DFT results

With PBEsol, we obtain for SrPd3Zn2 (P6/mmm) a net moment of 0.00 μB/atom.
Calculations on PbPoO3 (P4_1) with r2SCAN yield a net moment of 0.00 μB/atom.
With PBEsol, fully quasi-harmonic, we obtain for ZrRhBi (F-43m) a mean linear thermal expansion at 300 K in the full quasi-harmonic approximation by PBEsol of 8.1 10⁻⁶/K.
Calculations on CuGaSi2As4 (I-4) with r2SCAN yield a net moment of 0.00 μB/atom.
With r2SCAN, we obtain for silver(I) bromide (Cmcm) a calculated band gap of 0.81 eV. As measured, AgBr (Fm-3m) has a band gap of 2.5 eV (powder, UV-vis diffuse reflectance).
With r2SCAN, we obtain for K2Cu3Se3 (P-62m) (wavelength: 633, thickness: 10) a least plasma energy over polarisations of 0.13 eV, a width of the clear window above the lowest plasmon of 1.62 eV, a reflectance at 633 nm of 4 %, a plasmonic quality −ε1/ε2 at 633 nm of 0.00, a lightness L* of 31 and a redness a* of -1.
With r2SCAN+rVV10, we obtain for beryllium metaphosphate (Aea2) a net moment of 0.00 μB/atom.
With linear response in PBEsol, we obtain for Li2HgCd (Fm-3m) an electron-phonon coupling λ of 0.52.